Calculated properties

Q: What does HSE06 give for LuAlO3 (R-3c)?
A: The calculated smallest direct gap is 6.969 eV.

Task: estimate the DD-RSH-CAM result for Ag1 Ba2 Br6 K1 (R3).
Answer: calculated smallest direct gap 6.459 eV

Q: What does AM05 give for Cd1 Pb2 Se4 Sn1 (R3m) (+1.6% uniaxial strain along [0001])?
A: The calculated smallest direct gap is 0.375 eV.

Task: estimate the HSE06 result for low cristobalite (SiO2).
Answer: calculated smallest direct gap 7.398 eV
Experiment gives SiO2 (P42/mnm) an optical gap of 8.75 eV (single crystal, 290 K, optical absorption threshold).

Q: What does evGW@r²SCAN give for Ag2HgCl2Br2 (C2)?
A: The calculated smallest direct gap is 3.587 eV.

Task: estimate the r²SCAN+D3(BJ) result for Al1 Te1 (R-3m).
Answer: calculated smallest direct gap 2.039 eV

Task: estimate the HSE06 result for Br4 In1 K3 (I4/mmm) (+1.2% biaxial strain in the (001) plane).
Answer: calculated smallest direct gap 3.192 eV

Task: estimate the GFN1-xTB (tight binding) result for Ge1 Si2 (P-3m1).
Answer: calculated smallest direct gap 0.795 eV

Task: estimate the HSE06 result for CaMgSeS (Amm2) (-3.6% uniaxial strain along [010]).
Answer: calculated smallest direct gap 3.647 eV, energy relative to the unstrained cell 6.672 meV/atom and uniaxial stress, positive in tension -2.524 GPa

Q: What does HSE06 give for zinc blende AlN (-0.75% uniaxial strain along [111])?
A: The calculated smallest direct gap is 5.571 eV.
Experimentally, AlN (F-43m) has a smallest direct gap of 5.93 eV (film, spectroscopic ellipsometry).

Q: What does HSE06 give for tetragonal SiS2 (-0.8% biaxial strain in the (100) plane)?
A: The calculated smallest direct gap is 4.279 eV.

Task: estimate the GW (G₀W₀@HSE06) result for Cd3 S2 Se1 (Imm2).
Answer: calculated smallest direct gap 2.191 eV

Q: What does r2SCAN give for RbLiSeO4 (F-43m) (on the lattice of CsLiSeO4)?
A: The calculated smallest direct gap is 4.648 eV.

Q: What does HSE06 give for Al3PAs2 (I-4m2) (+1% biaxial strain in the (001) plane)?
A: The calculated smallest direct gap is 2.555 eV.

Task: estimate the HSE06 result for Mg3 S4 Te2 Zn3 (P3m1).
Answer: calculated smallest direct gap 1.125 eV and hole mass (harmonic mean over directions) 0.429 m_e

Q: What does HSE06 give for Ba1 Se1 (R3m)?
A: The calculated smallest direct gap is 3.263 eV.
In experiments on Ba1 Se1 (phase not stated), the smallest direct gap is 3.66 eV (2 K, at X).

Q: What does ωB97X give for N2 Si1 Zn1 (R3m) (-1.5% biaxial strain in the (10-10) plane, other dimensions held)?
A: The calculated smallest direct gap is 7.441 eV.

Q: What does rev-vdW-DF2 give for Cs3RbLi2P2 (Pm) (+1.5% uniaxial strain along [100])?
A: The calculated smallest direct gap is 0.837 eV.

Task: estimate the DD-r²SCANH result for K1 Li1 Mo1 O4 (I-4) (on the lattice of LiAgMoO4).
Answer: calculated smallest direct gap 8.357 eV

Q: What does B3PW91 give for Mg1 Pb1 Se2 (Pmn21)?
A: The calculated smallest direct gap is 2.397 eV.

Task: estimate the HSE06 result for anticotunnite Li2O (+2.4% biaxial strain in the (001) plane).
Answer: calculated smallest direct gap 7.242 eV

Task: estimate the r2SCAN result for InSb2O4Br (P4/mmm).
Answer: calculated smallest direct gap 2.099 eV

Q: What does PBEsol give for Ge4 Si1 Sn1 (Imm2) (at 3 GPa) (remark: doubtful: the gap is so narrow that the bands may be crossed or inverted)?
A: The calculated smallest direct gap is 0.045 eV.

Q: What does DD-PBE0 give for Cd1 S2 Zn1 (P3m1) (+2% biaxial strain in the (0001) plane)?
A: The calculated smallest direct gap is 2.518 eV.

Task: estimate the HISS+SOC result for TlGa4AlSb6 (P3m1) (remark: doubtful: the gap is so narrow that the bands may be crossed or inverted).
Answer: calculated smallest direct gap 0.049 eV

Task: estimate the SCAN+rVV10 result for KCdF2Br (P4/mmm).
Answer: calculated smallest direct gap 3.938 eV

Task: estimate the HSE06 result for B4 Bi1 P1 Sb2 (R3m).
Answer: calculated smallest direct gap 0.928 eV and hole mass (harmonic mean over directions) 0.209 m_e

Q: What does HSE06 give for Nb1 O4 Sc1 (P21/c)?
A: The calculated smallest direct gap is 3.492 eV.
Measurements on Nb1 O4 Sc1 (monoclinic wolframite-type, P2/c) find a band gap of 4.8 eV (powder, UV-vis diffuse reflectance).

Task: estimate the HLE16 result for ZnCdSi2As4 (I-4).
Answer: calculated smallest direct gap 1.070 eV

Q: What does r²SCAN+D3(BJ)-ATM give for As2 Ba1 O8 Ti1 (C2/m)?
A: The calculated smallest direct gap is 3.072 eV.

Task: estimate the PBE0-1/3 result for LaScTa2O8 (C2).
Answer: calculated smallest direct gap 7.096 eV

Q: What does DD-r²SCANH give for Mg2ScNbO6 (Fm-3m)?
A: The calculated smallest direct gap is 3.197 eV.